Sr2Ge3O8 in C2/m, #12 by r2SCAN0 -> calculated smallest direct band-gap energy E_g,dir 6.31 eV, mass density 5.39 g/cm3, formation energy with respect to competing phases 58 meV per atom
KTa3S6 in P-62m, #189 by r2SCAN -> reflectance difference between polarizations at 555 nm 6 points
Heusler Co2MnGa by r2SCAN+DMFT at 600 K with a fixed double counting -> T_vis of a 10 nm metal film from DMFT 20 %, paramagnetic gap from the DMFT optics calculation 0.0 eV, ratio of DMFT to DFT optical spectral weight up to 0.5 eV 40 %, α(5000 nm) from DMFT 20.0 per μm, reflectivity at 5000 nm (DMFT) 78 %, solar-weighted absorptance of a smooth, flat surface from dynamical mean-field theory 39.1 % [lab value: band gap = 0 eV (a metal, no gap)]
Y6MgRh2 in Immm, #71 by r2SCAN -> current spin polarization P (majority minus minority) 0.00 %, minimum plasma frequency over all directions 1.16 eV, maximum plasma frequency over all directions 1.98 eV, ρλ product 34.7 10⁻¹⁶ Ω m², resistivity–mean free path product along the most favorable axis 22.9 10⁻¹⁶ Ω m², resistivity scaling figure of merit ρ_0 × λ (worst axis) 58.6 10⁻¹⁶ Ω m²